Simulation summary

* monoclinic SnZrS4 (P2/m, monoclinic): HSE06 (remark: doubtful: the step to a band edge, which was taken from another method's bands, may not hold here) calculated min. direct gap 1.305 eV
* trigonal SiC5 (P3m1, trigonal): rSCAN calculated min. direct gap 3.673 eV
* Ga3AlN4 (P3m1), +1% uniaxial strain along [0001]: PBE calculated min. direct gap 2.054 eV; vs measured: Ga3AlN4 (alloy, P63mc): band gap 3.95 eV (film, 106 nm, 300 K, spectroscopic ellipsometry)
* rhombohedral AgNO3 (silver(I) nitrate) (R-3c, rhombohedral), on the lattice of NaNO3: PBEsol+D3(BJ) calculated min. direct gap 1.622 eV
* rhombohedral InAlN2 (R-3m, rhombohedral), +0.75% uniaxial strain along [0001]: HSE06@PBE calculated min. direct gap 3.653 eV; vs measured: Al0.5In0.5N (alloy, wurtzite, P63mc): optical gap 2.56 eV (film, sputtered on sapphire, degenerate n-type 10^20-10^21 cm-3, Burstein-Moss shifted)
* monoclinic InSb3Se2Te4 (Cm, monoclinic), on the lattice of BiSb3Se2Te4: r2SCAN (remark: doubtful: the gap is so narrow that the bands may be crossed or inverted) calculated min. direct gap 0.611 eV
* GaB3N3P (Pmm2): SCAN calculated min. direct gap 1.846 eV
* tetragonal ZrGeO4 (zirconium germanate) (P-4m2, tetragonal): PBEsol0 calculated min. direct gap 3.414 eV